DFT results

rutile (O2Ti) by PBEsol → ⟨ε_∞⟩ 7.883, directionally averaged long-wavelength refractive index 2.808, signed birefringence (n_ε − n_ω) 0.253; vs experiment: electronic permittivity = 6.34 (average over crystal directions), refractive index = 2.6 (rutile, single crystal, at 1000 nm), size of the birefringence = 0.287 (rutile, visible)
MoN2Ti (space group No. 164), in the ZrMoN2 lattice by PBE (remark: doubtful) → density of states within about 0.2 eV of the Fermi energy 0.340 states/eV per atom
ordered YTa0.5Nb0.5O4 (space group No. 3) by PBEsol → m_h* (harmonic average over directions) 1.762 mₑ
B4CdGe (space group No. 47) by PET-MAD-S 1.6 (machine-learned potential) → bulk modulus 128 GPa
GaSi (space group No. 119) by PBEsol → density of states within about 0.2 eV of the Fermi energy 0.413 states/eV per atom, avg. Fermi velocity v_F 11.94 10⁵ m/s
ordered In0.75Ga0.25Te0.25Se0.75 (space group No. 156), [0001] axis strained uniaxially by -1% by PET-MAD-S 1.6+D3(BJ) (machine-learned potential) → V/N 29.4 Å^3/atom
ordered Cd0.5Zn0.5S (space group No. 156), +3% equibiaxial strain in (0001) by PBEsol → m_h* (harmonic average over directions) 0.369 mₑ, strain energy per atom 13.03 meV per atom, avg. in-plane stress (+ = tension) 3.228 GPa
AuRbSe (space group No. 63), +4.5% biaxial strain in (001), no Poisson relaxation by r2SCAN → strain energy per atom 12.65 meV per atom, avg. in-plane stress (+ = tension) 1.172 GPa
3R-WS2 (space group R3m) by PBE+D3(BJ) → static dielectric constant κ 11.8
Ba2O6RuV (space group No. 123), [110] axis strained uniaxially by +2% by PBE → density of states within about 0.2 eV of the Fermi energy 0.336 states/eV per atom, highest spin moment of any atom 0.985 μ_B, strain energy per atom 3.727 meV per atom, tension-positive uniaxial stress 4.705 GPa
FeMnNi6 (space group No. 123), -0.75% equibiaxial strain in (110) by PBEsol → V/N 10.6 Å^3/atom
AlB7N8 (space group No. 44), pressure: 8 GPa by PBE+D3(BJ) (remark: doubtful) → m_h* (harmonic average over directions) 1.279 mₑ
GeHf2O8Zr (space group No. 65) by r2SCAN → m_h* (harmonic average over directions) 2.022 mₑ
Br5EuGd (space group No. 15) by PBE+U → magnetic moment per atom 2.00 μ_B/atom
ordered Sn0.5Si0.5O2 (space group No. 20), under uniaxial strain of +2.4% in the [100] direction, other dimensions fixed by PBE → calculated minimum direct band gap 2.924 eV
Al2InP3 (space group No. 156), pressure: 2 GPa by PBE+D3(BJ) → V/N 21.4 Å^3/atom